Computed values

Formula & Symmetry & Case & Method & Remark & Average volume per atom [Å³/atom] & measured \\
\hline
IST & No. 164 & - & LDA & - & 28 & - \\
iron nitride Fe$_{3}$N$_{2}$ & No. 139 & +1.5% [100] uniaxial strain & BEEF-vdW & not the ground state & 10 & - \\
BaAs$_{2}$Bi & No. 12 & - & r2SCAN & - & 32 & - \\
HfNb & P21/m & - & r2SCAN & - & 20 & - \\
α-lead monoxide & - & - & LDA & - & 19 & volume = 19.83 Å³/atom (295 K, diffraction) \\
ordered PbSe$_{0.8}$Te$_{0.2}$ & No. 160 & - & r2SCAN & - & 34 & - \\
CuSn4 & Ccce & +2% uniaxial strain along [010] & HISS & - & 24 & - \\
ceria (CeO2) & Fm-3m & +1.6% uniaxial strain along [110] & PET-OMat-S (machine-learned potential) & - & 14 & unstrained CeO2 (Fm-3m): volume = 13.18 Å³/atom (298 K, diffraction) \\
CsBe4P2As & P4/mmm & - & r2SCAN & - & 18 & - \\
ordered Ge$_{0.125}$Si$_{0.875}$ & No. 115 & - & r2SCAN & - & 20 & - \\
cesium potassium copper fluoride Cs$_{2}$KCuF$_{6}$ & No. 225 & under biaxial strain of -1.6% in the (111) plane & HSE06 & - & 18 & - \\
Ta$_{3}$AgAu$_{2}$ intermetallic & No. 12 & - & HSEsol & - & 17 & - \\
Nb2Ta & C2/m & +0.5% uniaxial strain along [100] & MS1 & - & 18 & - \\
In$_{4}$AlP$_{4}$Sb & No. 44 & - & GFN1-xTB (tight binding) & - & 26 & - \\
strontium magnesium oxide SrMgO$_{2}$ & No. 152 & - & vdW-DF3-opt2 & - & 15 & - \\
α-NaFeO2-type SrHfN$_{2}$ & - & under biaxial strain of +2% in the (0001) plane & r2SCAN & - & 15 & - \\